Calculated properties

Q: What does DFT-r2SCAN give for Ta₅Mo in Cmmm (P = 4 GPa)?
A: The cell length a is 4.617 Å, the unit cell dimension b is 13.89 Å, the lattice constant c is 3.244 Å, the density is 15.98 g cm⁻³, the mean nearest-neighbour distance is 2.787 Å and the distance from molybdenum to the closest atom in its first coordination shell is 2.751 Å.

Task: estimate the DFT-r2SCAN result for CdHg₄Se₃STe in C222₁ (ε_biax = +2% in the (010) plane).
Answer: cell length a 6.346 Å, unit cell dimension b 29.81 Å, lattice constant c 6.346 Å, density 7.255 g cm⁻³, mean nearest-neighbour distance 2.646 Å and distance from tellurium to the closest atom in its first coordination shell 2.817 Å

Q: What does HSE06+D3 give for C₄H₉N₅ in C2/c?
A: The cell length a is 16.04 Å, the unit cell dimension b is 6.094 Å, the lattice constant c is 12.68 Å, the density is 1.375 g cm⁻³, the mean nearest-neighbour distance is 1.150 Å and the ∠(a, c) of the conventional cell is 97.21 degrees.

Task: estimate the DFT-r2SCAN result for SrMoPO₂ in P4/mmm (P = 4 GPa).
Answer: cell length a 4.005 Å, lattice constant c 4.759 Å, density 5.364 g cm⁻³, mean nearest-neighbour distance 2.244 Å, distance from strontium to the closest atom in its first coordination shell 2.832 Å and longest Sr–neighbour distance in the first coordination sphere 3.110 Å

Task: estimate the DFT-r2SCAN result for VRh₈ in I4/mmm (P = 9 GPa).
Answer: cell length a 7.968 Å, lattice constant c 3.742 Å, density 12.22 g cm⁻³, mean nearest-neighbour distance 2.609 Å, distance from vanadium to the closest atom in its first coordination shell 2.615 Å and longest V–neighbour distance in the first coordination sphere 2.632 Å

Q: What does DFT-HSE06 give for R-niobium pentoxide (ε_biax = -0.75% in the (100) plane)?
A: The cell length a is 12.90 Å, the unit cell dimension b is 3.789 Å, the lattice constant c is 3.948 Å, the density is 4.574 g cm⁻³, the mean nearest-neighbour distance is 1.842 Å and the distance from oxygen to the closest atom in its first coordination shell is 1.761 Å.
Experiment gives unstrained Nb2O5 (phase not stated) a density of 4.47 g/cm³.

Q: What does DFT-r2SCAN give for Zr₈In₄Cd₃Ga in I4/mmm ([001] axis strained uniaxially by -1%)?
A: The cell length a is 6.305 Å, the lattice constant c is 17.11 Å, the density is 7.793 g cm⁻³, the mean nearest-neighbour distance is 3.061 Å, the distance from indium to the closest atom in its first coordination shell is 3.120 Å and the longest In–neighbour distance in the first coordination sphere is 3.153 Å.

Q: What does DFT-HSE06 give for Bi2CN2O2 in P-3m1?
A: The cell length a is 3.918 Å, the lattice constant c is 8.190 Å, the density is 7.474 g cm⁻³, the mean nearest-neighbour distance is 1.823 Å, the distance from nitrogen to the closest atom in its first coordination shell is 1.226 Å and the longest N–neighbour distance in the first coordination sphere is 1.226 Å.

Q: What does HSE06+D3 give for carbon diselenide in Pbcn (P = 2 GPa)?
A: The cell length a is 5.830 Å, the unit cell dimension b is 7.564 Å, the lattice constant c is 7.061 Å, the density is 3.626 g cm⁻³, the mean nearest-neighbour distance is 1.684 Å and the avg. 1NN shell distance (Se site) is 1.684 Å.

Q: What does HSE06+D3 give for V2O5 in P-1?
A: The cell length a is 4.943 Å, the unit cell dimension b is 4.928 Å, the lattice constant c is 5.077 Å, the density is 3.122 g cm⁻³ and the mean nearest-neighbour distance is 1.680 Å.
Experimentally, V2O5 (Pmmn) has a density of 3.36 g/cm³ (293 K).

Q: What does DFT-r2SCAN give for Nb₂MoWPt₂Al₁₀ in Fmm2 (P = 5 GPa)?
A: The cell length a is 7.345 Å, the unit cell dimension b is 7.491 Å, the lattice constant c is 17.25 Å, the density is 7.877 g cm⁻³, the mean nearest-neighbour distance is 2.629 Å and the distance from tungsten to the closest atom in its first coordination shell is 2.636 Å.

Task: estimate the DFT-r2SCAN result for ordered Ge₀.₇₅Si₀.₂₅ in P2₁/m (ε_biax = +1% in the (001) plane).
Answer: cell length a 6.590 Å, unit cell dimension b 3.992 Å, lattice constant c 6.809 Å, density 4.560 g cm⁻³, mean nearest-neighbour distance 2.423 Å and distance from silicon to the closest atom in its first coordination shell 2.398 Å

Q: What does DFT-r2SCAN give for TiZnAl in P6₃/mmc?
A: The cell length a is 4.251 Å, the lattice constant c is 5.867 Å, the density is 5.072 g cm⁻³, the mean nearest-neighbour distance is 2.589 Å, the distance from zinc to the closest atom in its first coordination shell is 2.454 Å and the longest Zn–neighbour distance in the first coordination sphere is 2.454 Å.

Task: estimate the DFT-PBEsol result for hcp Ru in P63/mmc.
Answer: cell length a 2.689 Å, lattice constant c 4.250 Å, density 12.61 g cm⁻³ and mean nearest-neighbour distance 2.632 Å
Experimentally, it has a = 2.71 Å (surface lattice constant of (0001)) and a density of 12.2 g/cm³ (at STP).

Q: What does DFT-r2SCAN give for TaMoCN in P3m1 (P3m1 configuration, 12% heteroatomic pairs)?
A: The cell length a is 2.932 Å, the lattice constant c is 11.50 Å, the density is 11.75 g cm⁻³ and the mean nearest-neighbour distance is 2.197 Å.

Task: estimate the DFT-r2SCAN result for silver dicyanamide in Pnma (ε_biax = -1.2% in the (100) plane).
Answer: cell length a 16.19 Å, unit cell dimension b 3.461 Å, lattice constant c 6.125 Å, density 3.365 g cm⁻³, mean nearest-neighbour distance 1.340 Å and distance from nitrogen to the closest atom in its first coordination shell 1.171 Å
Experiment gives AgC2N3 (Pnma) a = 16.133, b = 3.612, c = 5.983 Å (diffraction, on the paper's own axes).

Q: What does r²SCAN+D3(BJ) give for C₁₀H₆N₂O₂ in P1̄?
A: The cell length a is 7.343 Å, the unit cell dimension b is 8.206 Å, the lattice constant c is 8.250 Å, the density is 1.470 g cm⁻³ and the mean nearest-neighbour distance is 1.168 Å.

Task: estimate the DFT-r2SCAN result for In₆PAs₂Sb₃ in Cm.
Answer: cell length a 23.15 Å, unit cell dimension b 4.454 Å, lattice constant c 7.722 Å, density 5.465 g cm⁻³, mean nearest-neighbour distance 2.670 Å and ∠(a, c) of the conventional cell 109.5 degrees

Task: estimate the DFT-r2SCAN result for Au₄SnGeSb₂ in P2/m.
Answer: cell length a 6.733 Å, unit cell dimension b 4.033 Å, lattice constant c 6.956 Å, density 11.46 g cm⁻³ and mean nearest-neighbour distance 2.763 Å

Q: What does DFT-HSE06 give for Sc2VPO8 in I-4m2 (at 1.5 GPa)?
A: The cell length a is 6.684 Å, the lattice constant c is 5.930 Å, the density is 3.759 g cm⁻³, the mean nearest-neighbour distance is 1.701 Å, the distance from vanadium to the closest atom in its first coordination shell is 1.686 Å and the longest V–neighbour distance in the first coordination sphere is 1.686 Å.

Q: What does r²SCAN+rVV10 give for molybdenum diselenide in C2/m (ε_biax = +1.5% in the (100) plane)?
A: The cell length a is 13.69 Å, the unit cell dimension b is 3.345 Å, the lattice constant c is 6.022 Å, the density is 6.625 g cm⁻³, the mean nearest-neighbour distance is 2.543 Å and the distance from molybdenum to the closest atom in its first coordination shell is 2.507 Å.
In experiments on unstrained MoSe2 (hexagonal, P63/mmc), the density is 6.9806 g/cm³ (single crystal).

Task: estimate the DFT-HSE06 result for In₃GaAl₄SbAs₇ in Pm (ε_biax = +1.2% in the (100) plane).
Answer: cell length a 7.173 Å, unit cell dimension b 4.210 Å, lattice constant c 14.01 Å, density 4.668 g cm⁻³, mean nearest-neighbour distance 2.522 Å and distance from arsenic to the closest atom in its first coordination shell 2.451 Å

Q: What does DFT-PBEsol give for NbMoRuCo in F4̄3m ([111] axis strained uniaxially by -1.2%)?
A: The cell length a is 6.072 Å, the density is 10.35 g cm⁻³, the mean nearest-neighbour distance is 2.570 Å, the distance from molybdenum to the closest atom in its first coordination shell is 2.550 Å, the longest Mo–neighbour distance in the first coordination sphere is 2.656 Å and the mean transverse normal strain is 0.433 %.

Task: estimate the DFT-PBEsol result for TaPd₇ in I4/mmm.
Answer: cell length a 3.919 Å, lattice constant c 15.38 Å, density 13.02 g cm⁻³ and mean nearest-neighbour distance 2.723 Å

Task: estimate the DFT-r2SCAN result for CoPtPd₂Si₅ in P3m1.
Answer: cell length a 3.737 Å, lattice constant c 11.34 Å, density 7.352 g cm⁻³, mean nearest-neighbour distance 2.347 Å, distance from cobalt to the closest atom in its first coordination shell 2.151 Å and longest Co–neighbour distance in the first coordination sphere 2.647 Å

Task: estimate the DFT-r2SCAN result for Co₃NiIn₁₂ in Amm2 (P = 1.5 GPa).
Answer: cell length a 7.072 Å, unit cell dimension b 9.592 Å, lattice constant c 9.568 Å, density 8.256 g cm⁻³, mean nearest-neighbour distance 2.584 Å and distance from cobalt to the closest atom in its first coordination shell 2.564 Å

Task: estimate the r²SCAN+rVV10 result for GaSbSe in Cm (P = 2 GPa).
Answer: cell length a 15.05 Å, unit cell dimension b 3.861 Å, lattice constant c 6.187 Å, density 5.455 g cm⁻³, mean nearest-neighbour distance 2.492 Å and distance from selenium to the closest atom in its first coordination shell 2.426 Å

Task: estimate the DFT-r2SCAN result for BaSrY₂O₅ in P1̄ (ε_biax = -0.75% in the (001) plane).
Answer: cell length a 6.423 Å, unit cell dimension b 6.475 Å, lattice constant c 8.211 Å, density 5.376 g cm⁻³, mean nearest-neighbour distance 2.314 Å and distance from yttrium to the closest atom in its first coordination shell 2.207 Å

Q: What does DFT-PBEsol give for Au₆CdBi in Pmm2?
A: The cell length a is 4.725 Å, the unit cell dimension b is 6.125 Å, the lattice constant c is 5.171 Å, the density is 16.68 g cm⁻³ and the mean nearest-neighbour distance is 2.897 Å.

Task: estimate the HSE06+D3 result for SbSe₂ in C2/m.
Answer: cell length a 16.21 Å, unit cell dimension b 4.047 Å, lattice constant c 12.33 Å, density 5.634 g cm⁻³, mean nearest-neighbour distance 2.504 Å and ∠(a, c) of the conventional cell 125.3 degrees

Task: estimate the DFT-r2SCAN result for AgIn5 in Cmmm (+1.6% biaxial strain in the (100) plane).
Answer: cell length a 4.470 Å, unit cell dimension b 14.29 Å, lattice constant c 4.634 Å, density 7.652 g cm⁻³, mean nearest-neighbour distance 3.192 Å and distance from silver to the closest atom in its first coordination shell 3.173 Å

Task: estimate the DFT-HSE06 result for TlIn4I5 in R-3m.
Answer: cell length a 4.983 Å, lattice constant c 61.09 Å, density 4.923 g cm⁻³ and mean nearest-neighbour distance 3.522 Å